Simulation summary

galena (lead sulphide) in Fm-3m, cubic, (001) facet, 14.8 Å thick film; PBEsol; mean nearest-neighbour distance: 2.817 Å; vertical distance between the film's topmost and bottommost nuclei: 11.59 Å; minimum atomic pair distance r_min: 2.778 Å
CuAl2-type Zr2Ni (101), 6.1 Å thick film; PBE; work function: 3.56 eV
rhombohedral ordered GaTe0.5Se0.5 in R3m, rhombohedral, freestanding sheet, 3-layer; HSE06@PBE; calculated smallest direct gap: 1.234 eV [measured: GaTe0.5Se0.5 (alloy, monoclinic, C2/m): band gap = 1.8 eV (nanostructure, photoluminescence)]
4H-Ag in P63/mmc; SCC-DFTB (tight binding); cell volume per atom: 19.3 A^3/atom [measured: volume = 18.04 Å³/atom (diffraction)]
Ti2CoCuSb2 in R3m, (11-20) surface, 6.3 Å film; r2SCAN; work function: 4.36 eV
zinc(II) sulfide, (110)-oriented film, ~10 Å thick, outermost S replaced by Se; PBEsol; calculated bandgap energy: 2.10 eV
monoclinic NaOH in P21/m, neutral F interstitial, 24-atom cell, from the pure elements; TPSS (remark: doubtful: it includes the strain energy of another functional's geometry); ΔEf: -1.33 eV
orthorhombic Br1 Cs3 I2 (100) in Cmmm, orthorhombic, 15.7 Å thick film; PBE; conduction band minimum below the vacuum level: 1.37 eV
monoclinic ordered Hf0.5Ti0.5Se2 in C2/m, monoclinic, freestanding sheet, 3-layer; rVV10; energy of cleavage: 0.43 J m-2
rhombohedral ordered Hf0.75Ti0.25C in R-3m, rhombohedral, neutral interstitial boron atom, vs. pure elements, 32 atoms/cell; PBEsol (remark: doubtful: it includes the strain energy of another functional's geometry); ΔEf: 2.48 eV
tetragonal Ca1 Fe2 P2 (100) in I4/mmm, tetragonal, 3.8 Å thick film; LDA (remark: doubtful: it includes the strain energy of another functional's geometry); surface energy: 2.32 J m-2
hexagonal Mo1 Nb1 S4 in P-6m2, hexagonal, vanadium incorporated on the niobium sublattice, 1/4 substitution; r2SCAN+rVV10; DOS within ~0.4 eV of EF: 0.224 states/eV per atom; DOS spin polarization near EF: -8.41 %; net spin magnetisation per cell: 2.155 Bohr magnetons; largest atomic spin magnetic moment: 1.291 Bohr magnetons
AgAl3 in C2/m, (010) surface, 7.4 Å film; EAM (force field); surface energy: 1.10 J m-2
monoclinic Cl2 Li5 P1 in P2/m, monoclinic, magnesium incorporated on the lithium sublattice (site 4 of 5), 1/20 substitution; revPBE+D3(BJ); net spin magnetisation per cell: 1 Bohr magnetons; largest atomic spin magnetic moment: 0.122 Bohr magnetons
triclinic Au1 Sb2 Sn2 in P-1, triclinic, neutral interstitial gold, vs. pure elements, 30 atoms/cell; PET-OMAD-S (machine-learned potential); ΔEf: 0.54 eV
rhombohedral O3 Ti1 V1 in R3c, rhombohedral, lead incorporated on the vanadium sublattice, 25% Pb-doped; PBEsol (remark: not the ground state; doubtful: the moment doesn't fit the electron count, so bands are partly filled on this k-mesh); calculated E_gap (HOMO-LUMO): 0.000 eV
orthorhombic zirconium orthosilicate in Pmc21, orthorhombic; PBEsol; orientationally averaged electronic relative permittivity εr,∞: 2.879; zero-frequency electronic refractive index (directional average): 1.697 [measured: ZrSiO4 (zircon): refractive index = 1.923 (at 589 nm, 293 K, birefringent crystal); ZrSiO4 (zircon, I41/amd): electronic permittivity = 3.84 (above 10^12 Hz)]
monoclinic Al1 Ga2 Lu1 O6 in Cm, monoclinic; PBE; cell volume per atom: 11.6 A^3/atom
beta-Sn-type indium(III) antimonide (100), 11.6 Å thick film; PBEsol; surface energy: 0.33 J m-2
L10 NiFe (110) in P4/mmm, tetragonal, 7.0 Å thick film; r2SCAN (remark: doubtful: it includes the strain energy of another functional's geometry); surface energy: 2.55 J m-2
orthorhombic B2 Mn1 Nb1 (010) in Amm2, orthorhombic, 9.6 Å thick film; PBE; DOS within ~0.2 eV of EF: 0.697 states/eV per atom; DOS spin polarization near EF: 10.02 %; largest atomic spin magnetic moment: 2.957 Bohr magnetons
trigonal Al4 Li5 (11-20) in P-3m1, trigonal, 6.7 Å thick film; r2SCAN; work function: 4.07 eV
tetragonal Al4 N5 Y1 in I4/m, tetragonal; revTPSS (remark: doubtful: it includes the strain energy of another functional's geometry); formation enthalpy: -1.21 eV per atom
tetragonal Al3 Ru2 (001) in I4/mmm, tetragonal, 21.4 Å thick film; optB86b-vdW; work function: 3.41 eV